Calculated properties

According to LDA+U, Pb2ZrTiO6 (Pmm2) (+1% biaxial strain in the (010) plane) has a cell volume per atom of 13.3 Å³ per atom.
According to PBE, spinel cadmium indium sulfide has a cell volume per atom of 23.9 Å³ per atom. In experiments on CdIn2S4 (Fd-3m), the volume is 22.48 Å³/atom (diffraction).
According to MACE-MPA-0 (machine-learned potential), V4Zn5 (I4/mmm, No. 139) ((001) plane strained biaxially by -1.6%) has a cell volume per atom of 13.8 Å³ per atom. As measured, unstrained V4Zn5 (I4/mmm) has a volume of 14.22 Å³/atom (diffraction).
According to PET-MAD-S 1.6 (machine-learned potential), GaAlSe3 (R-3c) has a cell volume per atom of 22.2 Å³ per atom.
At the PBE level, Al3P2As (Cc) shows a cell volume per atom of 21.8 Å³ per atom.
At the LDA level, Ba2ZrSnO6 (P4/mmm, No. 123) ((001) plane strained biaxially by -1.2%) shows a cell volume per atom of 13.9 Å³ per atom.
At the PBEsol level, Al5BN6 (P3m1, No. 156) (at p = 7.5 GPa) shows a cell volume per atom of 9.4 Å³ per atom.
At the PET-OMAD-S (machine-learned potential) level, PbVS3 (Pm-3m, No. 221) shows a cell volume per atom of 19.3 Å³ per atom.
At the EAM (force field) level, Ti2CuAl (P4/mmm, No. 123) shows a cell volume per atom of 16.0 Å³ per atom.
According to r²SCAN, InCuO (C2/c, No. 15) (at p = 5 GPa) has a cell volume per atom of 16.5 Å³ per atom.
According to GFN1-xTB (tight binding), In6AlP4As3 (R3m, No. 160) has a cell volume per atom of 26.2 Å³ per atom.
At the PET-OMat-S+D3(BJ) (machine-learned potential) level, ceria (CeO2) (Fm-3m) (+0.5% biaxial strain in the (001) plane) shows a cell volume per atom of 13.4 Å³ per atom. Experiment gives unstrained CeO2 (Fm-3m) a volume of 13.18 Å³/atom (298 K, diffraction).
According to PET-MAD-S 1.6 (machine-learned potential), layered perovskite Sr2MoO4 (I4/mmm, No. 139) has a cell volume per atom of 14.0 Å³ per atom.
According to SevenNet-0 (machine-learned potential), MoW3 (P2/m, No. 10) has a cell volume per atom of 16.2 Å³ per atom.
At the r²SCAN+D3(BJ) level, Al2Ge4O11 (P-1, No. 2) shows a cell volume per atom of 13.4 Å³ per atom.
According to AM05, NbSiC2 (P63mc, No. 186) has a cell volume per atom of 12.1 Å³ per atom.
At the RPBE level, RuO2 (P42/mnm) shows a cell volume per atom of 10.9 Å³ per atom. As measured, it has a volume of 10.46 Å³/atom (diffraction).
At the SevenNet-0 (machine-learned potential) level, HfSi3O8 (P3m1, No. 156) shows a cell volume per atom of 20.1 Å³ per atom.
At the r²SCAN level, InGaAl2Se6 (Cm, No. 8) shows a cell volume per atom of 28.3 Å³ per atom.
At the PBEsol level, alpha2-Ti3Ga shows a cell volume per atom of 15.7 Å³ per atom. Experiment gives it a volume of 16.54 Å³/atom (diffraction).
At the r²SCAN level, bct tin (I4/mmm, No. 139) shows a cell volume per atom of 27.3 Å³ per atom. Experiment gives it a volume of 29.51 Å³/atom (diffraction).
At the bond-order (force field) level, CdZnTe2 (R3m, No. 160) ((0001) plane strained biaxially by -2.25%) shows a cell volume per atom of 29.8 Å³ per atom.
According to PBE, LaLu2TiO6 (P3m1, No. 156) has a cell volume per atom of 13.0 Å³ per atom.
According to CHGNet 0.3.0 (machine-learned potential), NbWO5 (I4mm, No. 107) has a cell volume per atom of 18.9 Å³ per atom.